With HSE06@PBE, we obtain for a sheet of W2Se3S a calculated minimum direct energy gap of 2.142 eV. With DFT (PBE), we obtain for monoclinic Cr₃Se₄ (+0.8% uniaxial strain parallel to [010]) an average volume per atom of 20.1 A^3/atom. With DFT (PBE), we obtain for ScCu2InO4 in P-3m1 (-2% uniaxial strain along [1-100]) a mean strain normal to the load axis of 0.487 %. Experimentally, Ti2O (P-3m1) has a = 2.959 Å (anti-CdI2 type, 298 K) and a density of 5 g/cm³ (hexagonal, X-ray density). Calculations on anti-CdI2-type dititanium oxide with DFT (PBEsol) yield a lattice constant a of 2.954 Å, a c-axis lattice parameter of 4.728 Å, a theoretical density of 5.193 g/cm^3 and a mean nearest-neighbor separation of 2.111 Å. With SevenNet-l3i5 (machine-learned potential), we obtain for GeZr₂O₆ in C222 (remark: without LO-TO splitting) an ω_max(Γ) of 941 1/cm. With PW91, we obtain for ZnNiPCl in I-4m2 an average DOS within approximately ±0.2 eV of the Fermi level of 0.568 states/eV per atom. Experimentally, SrAlSiH (P3m1) has a band gap of 0.63 eV (powder, optical absorption). With GW (G0W0 from PBE), we obtain for SrAlSiH in P3m1 a calculated band gap of 1.17 eV. Calculations on AgAsSe₂ in R3̄m (at a pressure of 2 GPa) with DFT (PBE) yield an average DOS within approximately ±0.2 eV of the Fermi level of 0.116 states/eV per atom. Calculations on HfTa₄C₂N₃ in R3m (at a pressure of 8 GPa) with CHGNet 0.3.0 (machine-learned potential) yield an average volume per atom of 10.9 A^3/atom. Calculations on Ge₃Si in P3m1 with HSE06 hybrid DFT yield a calculated minimum direct energy gap of 0.970 eV. Calculations on Ba₃TaTi₂O₉ in P4/mmm with DFT (PBE) yield an average volume per atom of 13.4 A^3/atom. With DFT (PBEsol), we obtain for Sn₂SiGe₃ in Cm an E_form of 0.06 eV per atom. With DFT (PBE), we obtain for Y₂Ni₃PCl in R3m (-1% uniaxial strain parallel to [0001]) an average volume per atom of 17.6 A^3/atom. With DFT (PBE), we obtain for YPdAlO₄ in I4mm (remark: doubtful) an average DOS within approximately ±0.2 eV of the Fermi level of 0.124 states/eV per atom. Calculations on rock-salt AgF in Fm-3m with PBE+D3 (remark: doubtful) yield an average DOS within approximately ±0.2 eV of the Fermi level of 0.165 states/eV per atom. Calculations on ScIn₂AlO₆ in P6̄m2 with r2SCAN meta-GGA yield an E_form of -2.64 eV per atom. Calculations on PtCuIr in F4̄3m with PET-OMat-S (machine-learned potential) yield a minimum optical phonon frequency ω_min at the Γ point (imaginary modes negative) of 102.6 1/cm. Calculations on CuAl₃ in P4/mmm with DFT (PBE) yield a transverse elastic wave velocity in the polycrystal of 3.500 km/s and a Debye temperature derived from elastic moduli of 469.8 K. Calculations on Sb₂Ga₂P₃As in Pm with r2SCAN meta-GGA yield a CBM effective mass of 0.47 m0. With r2SCAN meta-GGA, we obtain for Pt2Mo-type VNi2 in Immm (-1.5% biaxial strain in the (100) plane) a maximum distance from V to its first-shell neighbors of 2.546 Å and an out-of-plane strain normal to (100) of 1.594 %. Calculations on RuCoPtSi₆ in Imm2 with LAK yield an average DOS within approximately ±0.2 eV of the Fermi level of 0.179 states/eV per atom. Calculations on rhombohedral Al4C3 in R-3m (-2% uniaxial strain along [0001]) with DFT (PBE) yield an E_strained − E_unstrained of 5.349 meV per atom and a uniaxial normal stress (compression negative) of -7.296 GPa. Calculations on AlB₅N₆ in Cm (+2.4% biaxial (001) strain at constant perpendicular cell length) with DFT-LDA (remark: doubtful) yield an orientationally averaged effective hole mass (harmonic average) of 1.129 m0. Measurements on unstrained MgO (magnesia, Fm-3m) find a band gap of 7.8 eV. With r2SCAN meta-GGA, we obtain for magnesium oxide (-2.4% biaxial (001) strain at constant perpendicular cell length) a calculated band gap of 5.74 eV. Calculations on CsBaBr₃ in Pnma with DFT-LDA yield an average volume per atom of 40.6 A^3/atom. With DFT (PBEsol), we obtain for Li2TaPO6 in R3 a stiffness matrix element C13 of 130.5 GPa, a stiffness matrix element C33 of 354.8 GPa, a stiffness matrix element C44 of 158.9 GPa, a ν (Hill average) of 0.206, a longitudinal sound velocity vl (polycrystalline) of 7.809 km/s and a transverse elastic wave velocity in the polycrystal of 4.754 km/s. Calculations on Li7Sn2 in Cmmm (+1.5% uniaxial strain along [010]) with r2SCAN+rVV10 yield an average DOS within approximately ±0.4 eV of the Fermi level of 0.143 states/eV per atom, an E_strained − E_unstrained of 0.680 meV per atom and a uniaxial normal stress (compression negative) of 0.873 GPa. Calculations on TiSi₃O₈ in P4̄m2 (+2% strain along [001], no Poisson relaxation) with DFT (PBEsol) yield an E_strained − E_unstrained of 3.495 meV per atom and a uniaxial normal stress (compression negative) of 3.265 GPa. With PBE+D3(BJ), we obtain for NbVS₄ in P6̄m2 an average volume per atom of 17.7 A^3/atom. With DFT (PBEsol), we obtain for Hf₅SnN₆ in C2/m a minimum distance from Hf to its nearest neighbors of 2.200 Å and a maximum distance from Hf to its first-shell neighbors of 2.312 Å. Measurements on MoO3 (Pnma) find a = 3.97, b = 13.86, c = 3.71 Å (orthorhombic alpha, Pbnm setting, X-ray diffraction, on the paper's own axes) and a density of 4.696 g/cm³ (299 K). Calculations on orthorhombic molybdenum(VI) oxide with rev-vdW-DF2 yield a lattice constant a of 14.14 Å, a lattice constant b of 3.703 Å, a c-axis lattice parameter of 3.903 Å, a theoretical density of 4.680 g/cm^3, a mean nearest-neighbor separation of 1.770 Å and a shortest Mo nearest-neighbor distance of 1.684 Å. Calculations on WMoC₂ in Pmm2 (+2.25% shear deformation between [100] and [010]) with r2SCAN meta-GGA yield an average DOS within approximately ±0.2 eV of the Fermi level of 0.173 states/eV per atom, an avg. Fermi velocity vF of 5.064 10⁵ m/s, an E_strained − E_unstrained of 4.776 meV per atom and a shear component of the stress tensor of 6.517 GPa.